DFT results

* C₂TaTi (P4/mmm, tetragonal): DFT-PBE product of resistivity and electron mean free path in the ab plane 9.469 10⁻¹⁶ Ω m², ρλ along the c-axis 9.518 10⁻¹⁶ Ω m²
* Li₃S₄V (P-43m, cubic): PET-OMat-S (machine-learned potential) longitudinal wave velocity of the polycrystalline aggregate 3.493 km s⁻¹, aggregate shear-wave velocity VS 1.870 km s⁻¹, Debye temperature derived from elastic moduli 208.6 K
* ε-Bi₂O₃, biaxial ε∥ = +0.5%, (100) plane: DFT-PBEsol average volume per atom 17.5 A^3/atom; vs measured: unstrained Bi2O3 (Pccn): volume = 17.62 Å³/atom (293 K, diffraction)
* CuRh (Cmmm, orthorhombic), under 12 GPa: DFT-r2SCAN distance from Cu to its farthest first-shell neighbor 2.657 Å, relative volume variation -4.988 %
* ordered Ge₀.₇₅Si₀.₂₅ (P3m1, trigonal): GW (G0W0 from PBE) (remark: doubtful: the step to a band edge, which was taken from another method's bands, may not hold here) calculated smallest valence-to-conduction band gap at the same k-point 0.709 eV
* ordered Ga₀.₅Al₀.₅P (R3m, rhombohedral), under 6 GPa: DFT-r2SCAN average volume per atom 19.4 A^3/atom
* AlC₄SiTi₆ (P-6m2, hexagonal), biaxial ε∥ = +2%, (0001) plane: DFT-PBEsol strain component in the direction normal to (0001) -1.042 %
* SnSi4C5 (R3m): DFT-PBE average electron effective mass 0.39 m0
* PbFe2ZrO6 (R3), +2% uniaxial strain along [0001]: DFT-PBE average volume per atom 12.4 A^3/atom
* trigonal Se (P3₂21, trigonal), uniaxial strain ∥ [1-100]: -4.5%: PBE+D3(BJ) mean transverse strain ε_trans 1.295 %
* Cd₃Ga₂O₈Sn (Cm, monoclinic), biaxial ε∥ = +1%, (100) plane: DFT-PBE distance from Cd to its farthest first-shell neighbor 2.736 Å, strain component in the direction normal to (100) -0.929 %
* AsBInP (R3m, rhombohedral): DFT-PBE density of states N(E) averaged over approximately EF ± 0.2 eV 0.228 states/eV per atom, avg. Fermi velocity vF 4.032 10⁵ m/s
* HfTaC2 (P-4m2), +2% biaxial strain in the (100) plane: DFT-PBE density of states N(E) averaged over approximately EF ± 0.2 eV 0.336 states/eV per atom, avg. Fermi velocity vF 5.865 10⁵ m/s
* ordered Hg₀.₂₅Zn₀.₇₅Se₀.₅Te₀.₅ (Pmm2, orthorhombic), uniaxial strain ∥ [100]: +1%: DFT-PBEsol average electron effective mass 0.04 m0
* ordered Mg₀.₅Hg₀.₅Te₅ (C2/m, monoclinic): PBE+D3 (remark: doubtful: it includes the strain energy of another functional's geometry) formation energy -0.03 eV per atom
* B₄MnV (Pmmm, orthorhombic): DFT-PBE formation energy -0.47 eV per atom
* β-Hg₂MoO₄ (P2₁/c, monoclinic), uniaxial strain ∥ [001]: +0.8%: r2SCAN+D3(BJ) directionally averaged hole effective mass (harmonic mean) 0.858 m0, strain-induced change in total energy 0.072 meV per atom, σ (uniaxial, tension positive) 0.171 GPa
* AlAs₆GaIn₄ (P3m1, trigonal): PET-OMAD-S (machine-learned potential) formation energy -0.23 eV per atom
* AlPS₂Te₂ (C2, monoclinic), biaxial ε∥ = -1.5%, (001) plane: PBE+D3(BJ) (remark: without LO-TO splitting) highest-frequency Γ mode without LO–TO splitting 509 cm⁻¹
* S₄TaTi (P-3m1, trigonal): rev-vdW-DF2 density of states N(E) averaged over approximately EF ± 0.2 eV 0.370 states/eV per atom, VRH shear modulus G 34.66 GPa, Hill Young's modulus EH 83.42 GPa, elastic constant C11 163.3 GPa, elastic constant C12 33.76 GPa, elastic constant C13 11.35 GPa
* NbS₈VW₂ (Pmm2, orthorhombic): PBE+D3(BJ) formation energy -1.01 eV per atom
* ordered SnS₀.₇₅Se₁.₂₅ (P3m1, trigonal): DFT-r2SCAN density of states N(E) averaged over approximately EF ± 0.4 eV 0.340 states/eV per atom
* As₃Ga₂In (P6₃mc, hexagonal): GFN1-xTB (tight binding) VRH shear modulus G 24.69 GPa, Hill Young's modulus EH 65.07 GPa, elastic constant C11 93.40 GPa, elastic constant C12 43.14 GPa, elastic constant C13 35.08 GPa, elastic constant C33 125.2 GPa
* ordered Sn₀.₅Si₀.₅C (P3m1, trigonal), ordered, space group P3m1, 12% unlike pairs: PBE+D3 (remark: doubtful: it includes the strain energy of another functional's geometry) energy relative to the P3m1 ordering with 25% unlike pairs 6.374 meV per atom